Simulation summary

formula  symmetry  method  volume [Å³/atom]  experiment
Rb2Al2As2O7  Imm2  r2SCAN  17.9  -
RbAgHfTe3  P21/m  PET-OMat-S (machine-learned potential)  33.6  volume 31.51 Å³/atom (diffraction)
Li2CuMoWO8  P1  PBE  11.3  -
HfSi2N4  Pm  PBE  12.6  -
chalcopyrite MgSiAs2  I-42d  r2SCAN  23.4  -
ordered In0.5Al0.5GaO3  Cm  PBE  11.5  -
AlBP2  P-4m2  WC  15.7  -
A15 Nb3In  -  PBE  18.8  volume 18.64 Å³/atom (diffraction)
ordered In0.5Al0.5As  P3m1  LDA  24.9  -
WCu5  P6322  EAM (force field)  12.5  -
ScGaO3  R32  PBEsol  10.7  -
CsKO  F-43m  MACE-MPA-0 (machine-learned potential)  27.2  -